Calculations on CsCaI2Br in #47 (-2% equibiaxial strain in (001)) with PET-OMat-S (machine-learned potential) yield a volume of 43.0 Å³/atom.
Calculations on KNaTaNbO6 in #47 (biaxially strained by -2.4% in the (100) plane, cell otherwise fixed) with PBEsol yield a mean distance to the nearest neighbour of 2.104 Å, a shortest distance from Ta to its first shell of neighbours of 1.940 Å and a longest distance from Ta to its first shell of neighbours of 1.983 Å.
With r2SCAN, we obtain for BaMnInF7 in #15 a magnetic moment of 0.50 μB/atom.
Calculations on B2 nickel monoaluminide in #221 (+3.6% uniaxial strain parallel to [001]) with r2SCAN yield a volume of 11.8 Å³/atom. Measurements on unstrained NiAl (Pm-3m) find a volume of 11.96 Å³/atom (diffraction).
With HSE06@PBE, we obtain for CSi3O8 in #12 a calculated band gap of 5.22 eV.
With optB86b-vdW, we obtain for GeSb2S4 in #166 (remark: doubtful: it includes the strain energy of another functional's geometry) an energy relative to the R3m structure of 181.4 meV/atom.
With PBEsol, we obtain for a sheet of Mo2SeS3 (+0.8% uniaxial strain along a shortest lattice vector) an electron effective mass of 0.49 m_e.
Calculations on Sr4Co6MoO16 in #42 with PBE+U yield a magnetic moment of 0.00 μB/atom.
With WC, we obtain for HfSnS4 in Cmmm (remark: doubtful) a density of states within about 0.2 eV of the Fermi level of 0.078 states/eV per atom.
Calculations on CaNiIn4 in #63 with PBE yield a largest spin moment on one atom of 0.000 μB.
With PBEsol, we obtain for Co3Sn2 in #166 (+1.5% equibiaxial strain in (0001)) a lattice constant a of 5.289 Å, a lattice constant c of 18.57 Å, a density of 9.173 g/cm³, a mean distance to the nearest neighbour of 2.550 Å, a shortest distance from Co to its first shell of neighbours of 2.517 Å and a longest distance from Co to its first shell of neighbours of 2.735 Å.
Calculations on MgZn3S3Te in #156 (+1.5% uniaxial strain parallel to [11-20]) with PBEsol yield a lattice constant a of 3.967 Å, a lattice constant c of 12.93 Å, a density of 4.145 g/cm³, a mean distance to the nearest neighbour of 2.376 Å, a shortest distance from Zn to its first shell of neighbours of 2.305 Å and a longest distance from Zn to its first shell of neighbours of 2.624 Å.